Simulation summary

When monoclinic MnNbTe4 [P2/m, monoclinic] (using the IrMnTe4 cell parameters) is calculated with HSE06 hybrid DFT, the calculated band gap is 0.00 eV. When monoclinic Sc4GeO8 [C2/m, monoclinic] is calculated with HSE06 hybrid DFT, the calculated band gap is 5.18 eV. We ran PBEsol+DMFT on tetragonal Pt6TiAl [P4/mmm, tetragonal] and found that its calculated band gap is 0.00 eV. We ran evGW@r2SCAN on tetragonal ZrGa2ZnN4 [I-4, tetragonal] and found that its calculated band gap is 3.94 eV. When Ba2BiNbO6 [C2/m] is calculated with DD-RSH-CAM, the calculated band gap is 3.72 eV. In the lab, Ba2BiNbO6 (double perovskite, R-3) shows a band gap of 2.8 eV (film, 300 K, UV-vis-NIR absorption). We ran LAK on MgLa2SiO6 [R-3] and found that its calculated band gap is 4.55 eV. When monoclinic Ag2CuC3N3S3 [Cm, monoclinic] ((001) in-plane biaxial strain of +3.6%, no out-of-plane cell relaxation) is calculated with DFT (PBEsol), the calculated band gap is 1.92 eV. We ran DD-r2SCANH on tetragonal Rb2SCl4IBr [I4mm, tetragonal] and found that its calculated band gap is 3.06 eV. We ran HSE06 hybrid DFT on hexagonal SnCuLa [P63mc, hexagonal] (using the LaAuSn cell parameters) and found that its calculated band gap is 0.00 eV. When tetragonal NbLaO4 [I41/a, tetragonal] (uniaxial strain ε = -3% along [001]) is calculated with HISS+SOC, the calculated band gap is 6.47 eV. As measured, unstrained NbLaO4 (monoclinic fergusonite, C2/c) has a band gap of 4.35 eV (powder, UV-vis diffuse reflectance). When rhombohedral Cd4ZnS2Se3 [R3m, rhombohedral] (+2% biaxial strain parallel to (0001)) is calculated with HSE06 hybrid DFT, the calculated band gap is 1.55 eV. When tetragonal GaPt2Si [P4/mmm, tetragonal] is calculated with HSE06 hybrid DFT, the calculated band gap is 0.00 eV. When BiTlSe3 [R3m] (on the lattice of BiInSe3) is calculated with r2SCAN+rVV10, the calculated band gap is 0.34 eV. When monoclinic SnGeSe2 [Cm, monoclinic] is calculated with HSE06 hybrid DFT, the calculated band gap is 1.44 eV. We ran DD-RSH-CAM on orthorhombic Tl3ClBr2 [Immm, orthorhombic] and found that its calculated band gap is 3.55 eV. We ran DFT (PBEsol) on hexagonal SnAgSc [P63mc, hexagonal] and found that its calculated band gap is 0.00 eV.